{"formula": "MoN2F4", "sg": "P-1", "case": "under uniaxial strain of -1.6% in the [100] direction", "xc": "r2SCAN+rVV10", "a [Å]": 3.211, "cell parameter along the b axis [Å]": 4.517, "length of lattice vector c [Å]": 7.580, "theoretical density [g/cm^3]": 3.046, "average nearest-neighbor distance ⟨dNN⟩ [Å]": 1.684, "minimum distance from F to its nearest neighbors [Å]": 1.874}
{"formula": "LaNbO4", "sg": "I4_1/a", "case": "-0.8% isotropic strain within the (001) plane", "xc": "r²SCAN", "a [Å]": 5.363, "length of lattice vector c [Å]": 11.71, "theoretical density [g/cm^3]": 5.834, "average nearest-neighbor distance ⟨dNN⟩ [Å]": 1.968, "minimum distance from Nb to its nearest neighbors [Å]": 1.864, "largest Nb–ligand distance in the first coordination shell [Å]": 1.864, "observed": "unstrained LaNbO4 (monoclinic, C2/c): density 5.906 g/cm³ (powder, X-ray density, XRD unit cell)"}
{"formula": "Zn5S4Te", "sg": "I-4", "xc": "r²SCAN", "a [Å]": 8.743, "length of lattice vector c [Å]": 5.533, "theoretical density [g/cm^3]": 4.576, "average nearest-neighbor distance ⟨dNN⟩ [Å]": 2.366, "mean bond length at the Zn site for 4-fold coordination [Å]": 2.399}
{"formula": "HfTiAg", "sg": "P4/nmm", "xc": "r²SCAN", "a [Å]": 3.473, "length of lattice vector c [Å]": 9.282, "theoretical density [g/cm^3]": 9.913, "average nearest-neighbor distance ⟨dNN⟩ [Å]": 2.840}
{"formula": "In2Ga3NAs4", "sg": "R3m", "xc": "r²SCAN", "a [Å]": 3.975, "length of lattice vector c [Å]": 48.84, "theoretical density [g/cm^3]": 5.608, "average nearest-neighbor distance ⟨dNN⟩ [Å]": 2.343, "minimum distance from In to its nearest neighbors [Å]": 2.362, "largest In–ligand distance in the first coordination shell [Å]": 2.651}
{"formula": "Rb4HCl2Br", "sg": "P2/m", "case": "under uniaxial strain of +1% in the [100] direction", "xc": "HSE06", "a [Å]": 8.213, "cell parameter along the b axis [Å]": 4.689, "length of lattice vector c [Å]": 8.125, "theoretical density [g/cm^3]": 2.779, "average nearest-neighbor distance ⟨dNN⟩ [Å]": 3.294, "minimum distance from Cl to its nearest neighbors [Å]": 3.274}
{"formula": "zinc blende CuO", "xc": "r²SCAN", "a [Å]": 4.464, "theoretical density [g/cm^3]": 5.941, "average nearest-neighbor distance ⟨dNN⟩ [Å]": 1.933, "minimum distance from Cu to its nearest neighbors [Å]": 1.933, "largest Cu–ligand distance in the first coordination shell [Å]": 1.933, "observed": "CuO (C2/c): density 6.45 g/cm³ (298 K)"}
{"formula": "Sc3FeO", "sg": "Pm-3m", "xc": "r²SCAN", "a [Å]": 4.352, "theoretical density [g/cm^3]": 4.165, "average nearest-neighbor distance ⟨dNN⟩ [Å]": 2.356, "minimum distance from O to its nearest neighbors [Å]": 2.176, "largest O–ligand distance in the first coordination shell [Å]": 2.176}
{"formula": "MnSn2", "sg": "I4/mcm", "xc": "r²SCAN", "a [Å]": 6.765, "observed": "a = 6.66, c = 5.44 Å (CuAl2 type, X-ray diffraction)"}
{"formula": "GaB2P3", "sg": "P3m1", "xc": "r²SCAN", "a [Å]": 3.411, "length of lattice vector c [Å]": 8.524, "theoretical density [g/cm^3]": 3.563, "average nearest-neighbor distance ⟨dNN⟩ [Å]": 2.022, "minimum distance from P to its nearest neighbors [Å]": 1.960, "largest P–ligand distance in the first coordination shell [Å]": 2.066}
{"formula": "ordered Mg0.4Cd0.6Se", "sg": "I-4m2", "case": "+0.5% isotropic strain within the (001) plane", "xc": "r²SCAN", "a [Å]": 4.314, "length of lattice vector c [Å]": 29.94, "theoretical density [g/cm^3]": 4.653, "average nearest-neighbor distance ⟨dNN⟩ [Å]": 2.610, "minimum distance from Cd to its nearest neighbors [Å]": 2.653, "largest Cd–ligand distance in the first coordination shell [Å]": 2.658}
{"formula": "Ta5W", "sg": "P2/m", "xc": "r²SCAN", "a [Å]": 2.848, "cell parameter along the b axis [Å]": 4.622, "length of lattice vector c [Å]": 8.032, "theoretical density [g/cm^3]": 17.10, "average nearest-neighbor distance ⟨dNN⟩ [Å]": 2.811, "mean bond length at the W site for 8-fold coordination [Å]": 2.815}
{"formula": "AlPO4", "sg": "P2_1", "xc": "HSE06", "a [Å]": 5.082, "cell parameter along the b axis [Å]": 8.450, "length of lattice vector c [Å]": 5.140, "theoretical density [g/cm^3]": 2.110, "average nearest-neighbor distance ⟨dNN⟩ [Å]": 1.555, "interaxial angle β in the conventional cell [°]": 119.6, "observed": "AlPO4 (phase not stated): density 2.6 g/cm³ (298 K)"}
{"formula": "Mo2IrRh", "sg": "Cmmm", "xc": "r²SCAN", "a [Å]": 5.487, "cell parameter along the b axis [Å]": 7.784, "length of lattice vector c [Å]": 2.739, "theoretical density [g/cm^3]": 13.83, "average nearest-neighbor distance ⟨dNN⟩ [Å]": 2.739}
{"formula": "Y2Fe2CSi2", "sg": "C2/m", "case": "external pressure of 6 GPa", "xc": "r²SCAN", "a [Å]": 10.39, "cell parameter along the b axis [Å]": 3.874, "length of lattice vector c [Å]": 6.637, "theoretical density [g/cm^3]": 5.781, "average nearest-neighbor distance ⟨dNN⟩ [Å]": 2.120, "minimum distance from Y to its nearest neighbors [Å]": 2.532}
{"formula": "NiAu", "sg": "P4/nmm", "case": "at 2 GPa", "xc": "r²SCAN", "a [Å]": 2.831, "length of lattice vector c [Å]": 6.954, "theoretical density [g/cm^3]": 15.24, "average nearest-neighbor distance ⟨dNN⟩ [Å]": 2.520, "minimum distance from Ni to its nearest neighbors [Å]": 2.383, "largest Ni–ligand distance in the first coordination shell [Å]": 3.039}
{"formula": "Ge2P2Te5", "sg": "P-3m1", "xc": "r2SCAN+rVV10", "a [Å]": 4.035, "length of lattice vector c [Å]": 16.70, "theoretical density [g/cm^3]": 5.959, "average nearest-neighbor distance ⟨dNN⟩ [Å]": 2.839}
{"formula": "ordered MgSe0.5Te0.5", "sg": "I-42d", "case": "+2.4% isotropic strain within the (001) plane", "xc": "r²SCAN", "a [Å]": 6.359, "length of lattice vector c [Å]": 11.95, "theoretical density [g/cm^3]": 3.508, "average nearest-neighbor distance ⟨dNN⟩ [Å]": 2.653, "minimum distance from Se to its nearest neighbors [Å]": 2.603, "largest Se–ligand distance in the first coordination shell [Å]": 2.603}
{"formula": "Co3Ag2Al", "sg": "C2/m", "xc": "PBEsol", "a [Å]": 8.790, "cell parameter along the b axis [Å]": 2.736, "length of lattice vector c [Å]": 7.129, "theoretical density [g/cm^3]": 8.819, "average nearest-neighbor distance ⟨dNN⟩ [Å]": 2.505, "interaxial angle β in the conventional cell [°]": 112.9}
{"formula": "CaLa2Ir", "sg": "R3m", "case": "external pressure of 6 GPa", "xc": "r²SCAN", "a [Å]": 4.065, "length of lattice vector c [Å]": 26.12, "theoretical density [g/cm^3]": 6.798, "average nearest-neighbor distance ⟨dNN⟩ [Å]": 3.002, "minimum distance from Ir to its nearest neighbors [Å]": 2.788, "largest Ir–ligand distance in the first coordination shell [Å]": 2.812}
{"formula": "Ga2AlBP4", "sg": "Amm2", "case": "under uniaxial strain of -1.5% in the [010] direction", "xc": "r²SCAN", "a [Å]": 3.701, "cell parameter along the b axis [Å]": 7.329, "length of lattice vector c [Å]": 10.58, "theoretical density [g/cm^3]": 3.485, "average nearest-neighbor distance ⟨dNN⟩ [Å]": 2.173, "minimum distance from Ga to its nearest neighbors [Å]": 2.273}
{"formula": "Ti2Ru3IrAl2", "sg": "P4/mmm", "xc": "r²SCAN", "a [Å]": 3.030, "length of lattice vector c [Å]": 12.09, "theoretical density [g/cm^3]": 9.653, "average nearest-neighbor distance ⟨dNN⟩ [Å]": 2.614}
{"formula": "KAuC2", "sg": "P4_2/mmc", "case": "+1.2% isotropic strain within the (001) plane", "xc": "r²SCAN", "a [Å]": 5.213, "length of lattice vector c [Å]": 7.378, "theoretical density [g/cm^3]": 4.309, "average nearest-neighbor distance ⟨dNN⟩ [Å]": 1.931, "minimum distance from C to its nearest neighbors [Å]": 1.243, "largest C–ligand distance in the first coordination shell [Å]": 1.243}
{"formula": "RuIn3", "sg": "P42/mnm", "xc": "r²SCAN", "a [Å]": 7.022, "length of lattice vector c [Å]": 7.298, "theoretical density [g/cm^3]": 8.223, "average nearest-neighbor distance ⟨dNN⟩ [Å]": 2.669, "mean bond length at the In site for 2-fold coordination [Å]": 2.708, "observed": "a = 6.995, c = 7.236 Å (powder X-ray diffraction)"}
{"formula": "Ti2V3C4", "sg": "C2/m", "case": "external pressure of 4 GPa", "xc": "r²SCAN", "a [Å]": 9.744, "cell parameter along the b axis [Å]": 2.943, "length of lattice vector c [Å]": 7.228, "theoretical density [g/cm^3]": 5.421, "average nearest-neighbor distance ⟨dNN⟩ [Å]": 2.015, "minimum distance from C to its nearest neighbors [Å]": 1.965}
{"formula": "As3PTe6", "sg": "Pm", "xc": "r2SCAN+D3(BJ)", "a [Å]": 7.000, "cell parameter along the b axis [Å]": 4.002, "length of lattice vector c [Å]": 10.24, "theoretical density [g/cm^3]": 6.045, "average nearest-neighbor distance ⟨dNN⟩ [Å]": 2.688, "interaxial angle β in the conventional cell [°]": 102.0}
{"formula": "Hg7Se6Te", "sg": "R3m", "xc": "r²SCAN", "a [Å]": 4.412, "length of lattice vector c [Å]": 75.67, "theoretical density [g/cm^3]": 7.830, "average nearest-neighbor distance ⟨dNN⟩ [Å]": 2.685, "minimum distance from Hg to its nearest neighbors [Å]": 2.650, "largest Hg–ligand distance in the first coordination shell [Å]": 2.841}
{"formula": "CaBi2O4", "sg": "C2/m", "xc": "r²SCAN", "a [Å]": 11.24, "cell parameter along the b axis [Å]": 3.519, "length of lattice vector c [Å]": 6.653, "theoretical density [g/cm^3]": 7.148, "average nearest-neighbor distance ⟨dNN⟩ [Å]": 2.187, "interaxial angle β in the conventional cell [°]": 112.8}
{"formula": "RbSrCO3F", "sg": "P-6m2", "xc": "r²SCAN", "a [Å]": 5.291, "length of lattice vector c [Å]": 4.794, "theoretical density [g/cm^3]": 3.602, "average nearest-neighbor distance ⟨dNN⟩ [Å]": 1.847, "minimum distance from F to its nearest neighbors [Å]": 2.397, "largest F–ligand distance in the first coordination shell [Å]": 2.397, "observed": "a = 5.3, c = 4.79 Å (293 K, diffraction)"}
{"formula": "MgLa2TiO6", "sg": "C2/m", "case": "under uniaxial strain of +2.4% in the [001] direction", "xc": "r²SCAN", "a [Å]": 9.650, "cell parameter along the b axis [Å]": 5.509, "length of lattice vector c [Å]": 5.727, "theoretical density [g/cm^3]": 6.028, "average nearest-neighbor distance ⟨dNN⟩ [Å]": 2.061, "minimum distance from Ti to its nearest neighbors [Å]": 1.958}
{"formula": "tetragonal SrMoO4", "case": "-0.75% isotropic strain within the (001) plane", "xc": "r²SCAN", "a [Å]": 5.371, "length of lattice vector c [Å]": 12.06, "theoretical density [g/cm^3]": 4.726, "average nearest-neighbor distance ⟨dNN⟩ [Å]": 1.908, "minimum distance from Sr to its nearest neighbors [Å]": 2.585, "largest Sr–ligand distance in the first coordination shell [Å]": 2.592, "observed": "unstrained SrMoO4 (I41/a): density 4.662 g/cm³ (298 K); unstrained SrMoO4 (scheelite, I41/a): a = 5.394, c = 12.019 Å (laboratory powder x-ray diffraction)"}
{"formula": "LaAuS2", "sg": "Pnnm", "xc": "HSE06", "a [Å]": 6.335, "cell parameter along the b axis [Å]": 7.330, "length of lattice vector c [Å]": 4.447, "theoretical density [g/cm^3]": 6.433, "average nearest-neighbor distance ⟨dNN⟩ [Å]": 2.466}